Computed values

CoAl<sub>7</sub> in Pmmm, No. 47 / MACE-MPA-0 (machine-learned potential) / V/N 15.1 Å^3/atom
SrPbTi2O6 in P4/mmm, at 3 GPa / LAK / V/N 12.2 Å^3/atom
PtAu in P4/mmm, No. 123, +0.5% biaxial strain in the (110) plane / r²SCAN+rVV10 / V/N 16.3 Å^3/atom
ordered Ga<sub>0.75</sub>Al<sub>0.25</sub>As in I-42m, No. 121, +1.5% biaxial strain in the (100) plane / DFT (PBEsol) / V/N 23.4 Å^3/atom
Zr<sub>4</sub>MoC<sub>5</sub> in R-3m, No. 166, +0.8% uniaxial strain along [0001] / DFT (r2SCAN) / V/N 12.5 Å^3/atom
NaLaZr<sub>2</sub>O<sub>6</sub> in Imm2, No. 44, +3.6% biaxial strain in the (001) plane / DFT (PBEsol) / V/N 13.9 Å^3/atom
RbFeTe<sub>2</sub> in C2/c, No. 15, -1.5% biaxial strain in the (100) plane / DFT (PBE) / V/N 35.8 Å^3/atom
InAl<sub>2</sub>As<sub>3</sub> in I-4m2, No. 119 / GFN1-xTB (tight binding) (remark: doubtful: it relaxed to a cell whose proportions differ from the given one's by over 8%) / V/N 23.0 Å^3/atom
NiCu in Cmmm, No. 65 / DFT (PBEsol) / V/N 10.9 Å^3/atom
ordered Cd<sub>0.75</sub>Zn<sub>0.25</sub>S in Pm, No. 6, +1% biaxial strain in the (001) plane / PET-MAD-S 1.6 (machine-learned potential) / V/N 24.1 Å^3/atom
ordered GeS<sub>0.25</sub>Se<sub>0.75</sub> in Pm, No. 6, at 2 GPa / rev-vdW-DF2 / V/N 21.6 Å^3/atom
Sc<sub>2</sub>SeTe<sub>2</sub> in P-6m2, No. 187, +2% biaxial strain in the (0001) plane / DFT (PBE) / V/N 32.0 Å^3/atom
mercurous tellurite (Hg<sub>2</sub>TeO<sub>3</sub>) in Pma2, No. 28, at 2 GPa / r²SCAN+D3(BJ) / V/N 17.9 Å^3/atom; vs expt.: Hg2TeO3 (Pma2) at ambient pressure: volume = 19.69 Å³/atom (diffraction)
In<sub>2</sub>Hf<sub>2</sub>O<sub>7</sub> in C2/m, No. 12, at 5 GPa / DFT (PBE) / V/N 14.7 Å^3/atom
Cd<sub>2</sub>Zn<sub>2</sub>S<sub>3</sub>Se in P3m1, No. 156, +1% uniaxial strain along [0001] / Stillinger-Weber (force field) / V/N 23.2 Å^3/atom
AgWO<sub>3</sub> in Pm-3m, No. 221 / DFT (r2SCAN) / V/N 11.8 Å^3/atom
CdSnS<sub>2</sub> in P4mm, No. 99 / rev-vdW-DF2 / V/N 24.4 Å^3/atom
berlinite (aluminum orthophosphate), at 15 GPa / DFT (PBEsol) / V/N 10.0 Å^3/atom; vs expt.: AlPO4 (P3121) at ambient pressure: volume = 12.89 Å³/atom (diffraction)
LaYSc<sub>2</sub>O<sub>6</sub> in P3m1, No. 156 / DFT (PBEsol) / V/N 12.7 Å^3/atom
palladium monosilicide (PdSi) in P2<sub>1</sub>3, No. 198 / PET-OMat-S (machine-learned potential) / V/N 14.5 Å^3/atom; vs expt.: PdSi (Pnma): volume = 14.65 Å³/atom (diffraction)
Ge<sub>7</sub>S<sub>3</sub>Se<sub>4</sub> in R3m, No. 160, R3m order with 43% unlike pairs / DFT (PBEsol) / V/N 20.8 Å^3/atom
Li4AgInSn2 in R-3m / PET-OMat-S (machine-learned potential) / V/N 18.6 Å^3/atom
MgZn<sub>2</sub>O<sub>3</sub> in Cmc2<sub>1</sub>, No. 36, +3% biaxial strain in the (001) plane / DFT (PBEsol) / V/N 12.1 Å^3/atom
CoCu<sub>5</sub>Sn<sub>6</sub> in R-3, No. 148, +1.5% biaxial strain in the (0001) plane / SevenNet-l3i5 (machine-learned potential) / V/N 19.1 Å^3/atom
C<sub>5</sub>Si<sub>3</sub> in P3m1, No. 156, at 2 GPa / PET-OMat-S (machine-learned potential) / V/N 9.2 Å^3/atom
InGa<sub>3</sub>B<sub>4</sub>O<sub>12</sub> in R32, No. 155, -0.8% biaxial strain in the (0001) plane / DFT (PBE) / V/N 9.7 Å^3/atom
Ba2HfZrO6 in Fm-3m, +1% biaxial strain in the (001) plane / DFT (LDA) / V/N 14.4 Å^3/atom
ordered CdSe<sub>0.5</sub>Te<sub>0.5</sub> in P3m1, No. 156 / LAK / V/N 33.9 Å^3/atom
fcc gold / DFT (r2SCAN) / V/N 17.6 Å^3/atom; vs expt.: volume = 16.88 Å³/atom (293 K, diffraction)
HgZnSSe in P3m1, +0.5% biaxial strain in the (11-20) plane / vdW-DF-C09 / V/N 24.3 Å^3/atom
1T-HfS2 in P-3m1, +1.6% biaxial strain in the (0001) plane / PET-MAD-S 1.6+D3(BJ) (machine-learned potential) / V/N 22.9 Å^3/atom
La<sub>3</sub>LuO<sub>6</sub> in P3m1, No. 156 / SevenNet-l3i5 (machine-learned potential) / V/N 15.7 Å^3/atom